Calculated properties

S2V3 (I4/mmm), at 1.5 GPa
functional: r²SCAN+D3(BJ)
relative change in volume ΔV/V0: -2.200 %

Al5Si (Cmmm)
functional: DFT-r2SCAN
formation energy per atom: 0.10 eV per atom

AsCuY (P-6m2)
functional: PET-OMat-S (machine-learned potential)
mean atomic volume: 19.1 Å³/atom

MoSn2Te8W (P3m1)
functional: r²SCAN+rVV10
remark: without LO-TO splitting
highest Γ-point phonon frequency: 280 cm-1

Ag2GeLi (Fm-3m)
functional: PET-OMAD-S (machine-learned potential)
mean atomic volume: 15.6 Å³/atom
experimental value: volume = 15.82 Å³/atom (diffraction)

Al2MgSrZn2 (P-3m1)
functional: GAM
remark: doubtful: it relaxed to a cell whose proportions differ from the given one's by over 8%
mean atomic volume: 21.0 Å³/atom

rock-salt SrO (Fm-3m), -2.4% uniaxial strain along [111], other dimensions held
functional: DFT-PBEsol
strain energy: 5.403 meV/atom
σ (uniaxial, tension positive): -4.047 GPa

MgW2Si2 (P4/mbm)
functional: DFT-PBEsol
lowest optical phonon frequency at Γ (imaginary shown as negative): 108.7 cm-1

GeMgO8P2 (C2/m)
functional: DFT (LDA)
theoretical minimum direct band gap: 3.317 eV

ordered In0.4Al0.6P (I-4m2)
functional: WC
theoretical minimum direct band gap: 1.335 eV

AuB2Hf2 (Cmmm)
functional: r²SCAN+SOC
average DOS within approximately ±0.2 eV of the Fermi level: 0.375 states/eV per atom

ordered Ga0.4Al0.6Sb (Imm2)
functional: PET-OMAD-S (machine-learned potential)
B0: 48 GPa